{"formula": "C3 Ge2 Zr1", "sg": "Imm2", "xc": "DFT (LDA)", "remark": "doubtful: it includes the strain energy of another functional's geometry", "ΔHf [eV atom⁻¹]": 0.4}
{"formula": "ordered ZnSn0.5Si0.5N2", "sg": "Pm", "xc": "PET-OMAD-S (machine-learned potential)", "incompressibility [GPa]": 142}
{"formula": "Be5 Pt1", "sg": "F-43m", "xc": "MS2", "volume [Å³/atom]": 9}
{"formula": "Ba1 Mo1 O4", "sg": "I41/amd", "xc": "DFT (PBEsol)", "volume [Å³/atom]": 19, "expt.": "Ba1 Mo1 O4 (I41/a): volume 16.67 Å³/atom (298 K, diffraction)"}
{"formula": "In4N2PAs", "sg": "Pm", "case": "+2.25% shear strain between [010] and [001]", "xc": "hybrid DFT (HSE06)", "theoretical electronic band gap [eV]": 0.0}
{"formula": "Y3PdAg2", "sg": "P4/mmm", "xc": "hybrid DFT (HSE06)", "volume [Å³/atom]": 23}
{"formula": "HgSiSe", "sg": "Pmn21", "xc": "RPA@r2SCAN", "remark": "doubtful: it includes the strain energy of another functional's geometry", "ΔHf [eV atom⁻¹]": 0.1}
{"formula": "Bi3 O10 Sb1 Si2", "sg": "P1", "xc": "GW (G0W0@PBEsol)", "theoretical electronic band gap [eV]": 3.8}
{"formula": "Ca1 Ge1 H1 Zn1", "sg": "P4/nmm", "case": "same cell size and shape as CaNiGeH", "xc": "hybrid DFT (HSE06)", "density of states within about 0.2 eV of the Fermi energy [states/eV per atom]": 0.227}
{"formula": "Ca3Cd2", "sg": "P-3m1", "case": "on the lattice of Ca3Ag2", "xc": "DFT (PBEsol)", "theoretical electronic band gap [eV]": 0.0}
{"formula": "Br6 Na1 Rb1 Te1", "sg": "P312", "xc": "PBEsol+D4", "elastic modulus C33 [GPa]": 9.47, "elastic modulus C44 [GPa]": 5.99, "Poisson's ratio (Voigt–Reuss–Hill average)": 0.373, "longitudinal acoustic velocity (polycrystalline average) [km/s]": 1.972, "vt (polycrystal) [km/s]": 0.888, "Debye temperature from elastic constants [K]": 90.10}
{"formula": "Cu2 Ge1 S2 Te2 Zn1", "sg": "Fmm2", "case": "pressure: 4 GPa", "xc": "r2SCAN+SOC", "volume [Å³/atom]": 21}